Simulation summary

Compound	Symmetry	Case	Method	Remark	Result	lab value
tetragonal Ca2MgNSb	P4/mmm, tetragonal	-	SevenNet-0 (machine-learned potential)	-	elastic constant C44 42.55 GPa; Poisson's ratio (Hill average) 0.283; longitudinal speed of sound in a polycrystal 5.531 km/s; transverse speed of sound in a polycrystal 3.044 km/s; elastic Debye temperature 366.2 K	-
tetragonal TiVW	I4mm, tetragonal	-	r2SCAN+rVV10	-	volume 15 Å³/atom	-
tetragonal HfMnAu4	P4/mmm, tetragonal	pressure: 8 GPa	HSE12s	-	density of states within about 0.2 eV of the Fermi level 0.257 states/eV per atom; spin polarisation near the Fermi level 16.90 %; largest spin moment on one atom 4.568 μB	-
tetragonal VNb2CN2	I4/mmm, tetragonal	-	MACE-MPA-0 (machine-learned potential)	-	volume 11 Å³/atom	-
triclinic NaTe	P-1, triclinic	-	GGA-PBEsol	-	volume 34 Å³/atom	-
tetragonal HfTiCu4In2	P4/mmm, tetragonal	-	HSEsol	without LO-TO splitting	highest zone-center phonon frequency 242 cm-1	-
triclinic Ag2HgBr2I2	P1, triclinic	-	r²SCAN	-	volume 35 Å³/atom	-
monoclinic KRbAl2Se4	Pm, monoclinic	-	GGA-PBEsol	-	lowest optical phonon at the zone centre (negative if imaginary) 22.19 cm⁻¹; mean electronic relative permittivity 3.744; long-wavelength refractive index (mean over directions) 1.935	-
löllingite-type RuAs2	-	uniaxial ε_[001] = +3%, ε⊥ = 0	HSE	-	calculated band gap 0.9 eV	unstrained RuAs2 (Pnnm): band gap = 0.69 eV (powder, temperature-dependent resistivity)
orthorhombic RuSi	Immm, orthorhombic	-	rev-vdW-DF2	-	formation energy -0.5 eV/atom	RuSi (phase not stated): formation enthalpy = -67 kJ/mol, or -0.347 eV/atom (298 K)
rhombohedral MgAl2B2O7	R32, rhombohedral	-	GGA-PBEsol	-	volume 12 Å³/atom	-
tetragonal Pt2CuAl	P4/mmm, tetragonal	-	AM05	-	formation energy -0.7 eV/atom	-
PdAg3	I4/mmm	-	HISS	-	calculated band gap 0.0 eV	-
tetragonal Cu3Si4	I4/mmm, tetragonal	-	r²SCAN	-	density of states within about 0.2 eV of the Fermi level 0.349 states/eV per atom	-
hexagonal ZrNiCdAl	P-6m2, hexagonal	-	BLYP	-	density of states within about 0.2 eV of the Fermi level 0.470 states/eV per atom	-
cubic MgTiCuZn	F-43m, cubic	(110) plane strained biaxially by +3%, remaining dimensions unchanged	LDA	-	density of states within about 0.2 eV of the Fermi level 0.540 states/eV per atom; mean Fermi velocity 4.087 10⁵ m/s; energy relative to the unstrained cell 20.23 meV/atom; mean in-plane stress, positive in tension 6.799 GPa	-